DFT results

Calculations on Zn₃Au₂Ni [P4/mmm] with BEEF-vdW yield a formation energy from the elements of -0.19 eV per atom.
With DFT (PBEsol), we obtain for Ru2As3Bi [Pm] a mean atomic volume of 18.3 A^3/atom.
Calculations on Ca4Bi2O [I4/mmm] (+3% shear strain between [100] and [001]) with r2SCAN+D3(BJ)-ATM yield a low-frequency dielectric constant of 25.9.
Calculations on rhombohedral barium bismuthate with HSE06 hybrid DFT yield a calculated VBM–CBM gap of 1.01 eV.
Calculations on M-type LuTaO4 [C2/c] with r2SCAN+rVV10 yield a mean atomic volume of 11.7 A^3/atom. In the lab, LuTaO4 (P2/c) shows a volume of 11.92 Å³/atom (diffraction).
Calculations on gamma-Nb₄N₃ with DFT (PBEsol) yield a ρ(300 K) of 27.3 μΩ-cm. Measurements on NbN0.75 (alloy) find a resistivity of 109 μΩ cm (300 K).
Calculations on ordered AlP₀.₂₅As₀.₅Sb₀.₂₅ [I-42m] (uniaxial strain ε = +3% along [100]) with r2SCAN meta-GGA yield an E_strain of 5.365 meV per atom and a σ (uniaxial, tension positive) of 2.491 GPa.
With PET-OMat-S (machine-learned potential), we obtain for Ga₂Zn₂Al₂Sr [R-3m] a bulk modulus K of 43 GPa.
With vdW-DF2, we obtain for Tl₂CuPSe₂ [I-4m2] an average DOS within approximately ±0.2 eV of the Fermi level of 0.258 states/eV per atom.
With LC-ωPBE, we obtain for LuScSe2O6F2 [Pm] a mean atomic volume of 15.2 A^3/atom.
With DFT-LDA, we obtain for ordered Sc₀.₂₅In₀.₂₅Al₀.₅N [P-4m2] (remark: doubtful: it includes the strain energy of another functional's geometry) a formation energy from the elements of -1.30 eV per atom.
Calculations on Ga₂Fe₂S₅ [P-3m1] (uniaxial strain ε = +2.4% along [11-20]) with rVV10 (remark: not the ground state) yield a calculated VBM–CBM gap of 0.00 eV.
Calculations on BaGa2H6 [R3m] with RS-DDH+SOC yield a calculated VBM–CBM gap of 4.34 eV.
Calculations on FeCu₂I₄ [I-42m] with r2SCAN meta-GGA yield a net magnetic moment μ of 0.00 μB/atom.
With r2SCAN+rVV10, we obtain for CoNiO₂ [R-3m] (remark: doubtful: a missing or small moment may come from starting with too little spin, or none) an average DOS within approximately ±0.2 eV of the Fermi level of 0.199 states/eV per atom and a mean Fermi speed of 4.169 10⁵ m/s.
Calculations on PbSi3Ge4 [R3m] with HSE06 hybrid DFT (remark: doubtful: it includes the strain energy of another functional's geometry) yield a formation energy from the elements of 0.16 eV per atom.